Simulation summary

At the DFT (PBEsol) level, Ga2Se3 (R-3c, no. 167) (at 1 GPa) shows a cell parameter a of 6.458 angstrom, a c-axis lattice parameter of 17.44 angstrom, a mass density of 5.954 g/cm3, a nearest-neighbor distance averaged over all atoms of 2.515 angstrom, a smallest first-neighbour distance of gallium of 2.515 angstrom and a longest Ga–X distance (X = first-shell neighbor) of 2.658 angstrom. At the r2SCAN+D3(BJ) level, W2Nb2Se7Te (Pm, no. 6) shows a cell parameter a of 5.904 angstrom, a lattice parameter b of 3.408 angstrom, a c-axis lattice parameter of 13.04 angstrom, a mass density of 7.807 g/cm3, a nearest-neighbor distance averaged over all atoms of 2.559 angstrom and a lattice parameter β (conventional cell) of 90.14 deg. According to DFT (PBE), HoMn9Cd2 (P63/mmc, no. 194) has a cell parameter a of 5.096 angstrom and a c-axis lattice parameter of 15.76 angstrom. According to rev-vdW-DF2, Mg3GeO4 (Cm, no. 8) (at 3 GPa) has a cell parameter a of 4.262 angstrom, a lattice parameter b of 4.204 angstrom, a c-axis lattice parameter of 9.619 angstrom, a mass density of 4.111 g/cm3, a nearest-neighbor distance averaged over all atoms of 2.011 angstrom and a first-shell ⟨d⟩ at the Mg site of 2.098 angstrom. At the DFT (PBEsol) level, FeIr (R-3m, no. 166) (+3% equibiaxial strain in (0001)) shows a cell parameter a of 2.731 angstrom, a c-axis lattice parameter of 12.44 angstrom, a mass density of 15.39 g/cm3, a nearest-neighbor distance averaged over all atoms of 2.604 angstrom, a smallest first-neighbour distance of iron of 2.604 angstrom and a longest Fe–X distance (X = first-shell neighbor) of 2.731 angstrom. According to DFT (PBEsol), K2Li2AsBr (R3m) (at 2 GPa) has a cell parameter a of 4.908 angstrom, a c-axis lattice parameter of 25.11 angstrom, a mass density of 2.348 g/cm3, a nearest-neighbor distance averaged over all atoms of 2.804 angstrom, a smallest first-neighbour distance of bromine of 3.053 angstrom and a longest Br–X distance (X = first-shell neighbor) of 3.188 angstrom. At the DFT (PBE) level, Ag2I3 (R-3c, no. 167) (at 8 GPa) shows a cell parameter a of 6.873 angstrom, a c-axis lattice parameter of 19.97 angstrom, a mass density of 7.273 g/cm3 and a nearest-neighbor distance averaged over all atoms of 2.875 angstrom. At the DFT (PBEsol) level, CoNiO3 (R-3, no. 148) (-4.5% equibiaxial strain in (0001)) shows a cell parameter a of 4.566 angstrom, a c-axis lattice parameter of 13.65 angstrom, a mass density of 6.694 g/cm3, a nearest-neighbor distance averaged over all atoms of 1.837 angstrom, a smallest first-neighbour distance of oxygen of 1.827 angstrom and a longest O–X distance (X = first-shell neighbor) of 1.969 angstrom. Experiment gives MgSiN2 (Pna21) a = 5.271, b = 6.469, c = 4.984 Å (10 K, time-of-flight neutron powder diffraction, on the paper's own axes). Experiment gives unstrained MgSiN2 (Pna21) a density of 3.12 g/cm³ (X-ray density, X-ray powder diffraction). At the DFT (PBEsol) level, orthorhombic MgSiN2 (+1% equibiaxial strain in (010)) shows a cell parameter a of 5.329 angstrom, a lattice parameter b of 6.417 angstrom, a c-axis lattice parameter of 5.044 angstrom, a mass density of 3.096 g/cm3, a nearest-neighbor distance averaged over all atoms of 1.832 angstrom and a smallest first-neighbour distance of magnesium of 2.078 angstrom. According to DFT (PBEsol), YSc4N5 (R-3m, no. 166) (-1.5% equibiaxial strain in (0001)) has a cell parameter a of 3.171 angstrom, a c-axis lattice parameter of 39.70 angstrom, a mass density of 4.882 g/cm3, a nearest-neighbor distance averaged over all atoms of 2.249 angstrom, a smallest first-neighbour distance of nitrogen of 2.239 angstrom and a longest N–X distance (X = first-shell neighbor) of 2.341 angstrom. According to DFT (PBE), TiNb2N3 (I4/mmm, no. 139) ([110] axis strained uniaxially by -2%) has a cell parameter a of 3.064 angstrom, a c-axis lattice parameter of 13.14 angstrom, a mass density of 7.424 g/cm3, a nearest-neighbor distance averaged over all atoms of 2.129 angstrom, a smallest first-neighbour distance of nitrogen of 2.115 angstrom and a longest N–X distance (X = first-shell neighbor) of 2.237 angstrom. According to DFT (PBEsol), ZrTaNbN3 (Amm2, no. 38) has a cell parameter a of 5.518 angstrom, a lattice parameter b of 3.012 angstrom, a c-axis lattice parameter of 15.66 angstrom, a mass density of 10.39 g/cm3, a nearest-neighbor distance averaged over all atoms of 2.189 angstrom and a smallest first-neighbour distance of zirconium of 2.240 angstrom. At the DFT (PBE) level, Hf2TiCN2 (P3m1, no. 156) shows a cell parameter a of 3.190 angstrom, a c-axis lattice parameter of 7.722 angstrom, a mass density of 10.86 g/cm3, a nearest-neighbor distance averaged over all atoms of 2.217 angstrom, a smallest first-neighbour distance of nitrogen of 2.213 angstrom and a longest N–X distance (X = first-shell neighbor) of 2.327 angstrom. At the DFT (PBEsol) level, TiWSi4 (F222, no. 22) (+0.8% equibiaxial strain in (001)) shows a cell parameter a of 4.691 angstrom, a lattice parameter b of 8.259 angstrom, a c-axis lattice parameter of 8.503 angstrom, a mass density of 6.937 g/cm3, a nearest-neighbor distance averaged over all atoms of 2.503 angstrom and a smallest first-neighbour distance of titanium of 2.540 angstrom. According to r2SCAN meta-GGA, VMoGe4 (Pmc21, no. 26) has a cell parameter a of 3.419 angstrom, a lattice parameter b of 8.565 angstrom, a c-axis lattice parameter of 6.320 angstrom, a mass density of 7.849 g/cm3 and a nearest-neighbor distance averaged over all atoms of 2.573 angstrom. At the r2SCAN meta-GGA level, MoWN2 (P-6m2, no. 187) (P-6m2 configuration, 25% heteroatomic pairs) shows a cell parameter a of 2.860 angstrom, a c-axis lattice parameter of 17.29 angstrom, a mass density of 12.52 g/cm3 and a nearest-neighbor distance averaged over all atoms of 2.174 angstrom.